Calculated properties

Q: What does DFT (PBE) give for Cu2NiTi3S8 (R-3m) (+1.6% biaxial (0001) strain at constant perpendicular cell length)?
A: The computed band-gap energy is 0.00 eV.

Q: What does DFT-LDA give for ZnGaAlO4 (Imma) (biaxial ε∥ = +4.5%, (100) plane)?
A: The average volume per atom is 10.3 Å³ per atom.

Task: estimate the DFT (PBE) result for orthorhombic barium titanate (biaxial ε∥ = +1%, (010) plane).
Answer: strain energy 2.279 meV atom⁻¹ and mean in-plane normal stress in the tension-positive convention 2.535 GPa

Q: What does DFT (PBE) give for Ta2VMn (P2/m) (biaxial ε∥ = +2%, (001) plane)?
A: The lattice constant a is 2.887 Å, the unit-cell edge length b is 4.288 Å, the c is 5.125 Å, the density is 12.46 g/cm³, the mean NN distance is 2.655 Å and the distance from manganese to the closest atom in its first coordination shell is 2.645 Å.

Q: What does GFN1-xTB (tight binding) give for GeSi7C8 (R3m) (uniaxially strained by -1% along [0001])?
A: The computed band-gap energy is 2.16 eV.

Q: What does DFT (PBE) give for ZrTiSe4 (P-4m2)?
A: The average volume per atom is 22.9 Å³ per atom.
When ZrTiSe4 (P2/m) is measured, the volume is 23.13 Å³/atom (diffraction).

Task: estimate the EAM (force field) result for Mo7Ag (C2/m) (biaxial ε∥ = +1%, (001) plane).
Answer: average volume per atom 16.2 Å³ per atom

Q: What does DFT (PBEsol) give for WS2 (P42/mnm)?
A: The formation energy from the elements is -0.49 eV/atom.
In the lab, WS2 (C7, P63/mmc) shows a formation enthalpy of -259.4 kJ/mol (298.15 K).

Task: estimate the LAK result for TlSbO3 (R-3).
Answer: average volume per atom 18.6 Å³ per atom
In experiments on TlSbO3 (P6322), the volume is 17.40 Å³/atom (diffraction).

Q: What does GFN1-xTB (tight binding) give for SiGe (P3m1) (pressure: 4 GPa)?
A: The average volume per atom is 22.1 Å³ per atom.

Q: What does MS2 give for Co2Pd2Si3Ge (Pm)?
A: The electronic DOS in a window of about ±0.2 eV centered on the Fermi energy is 0.320 states/eV per atom.

Q: What does AM05 give for lanthanum copper oxyselenide (P4/nmm)?
A: The average volume per atom is 17.7 Å³ per atom.
Experimentally, LaCuOSe (P4/nmm) has a volume of 18.19 Å³/atom (diffraction).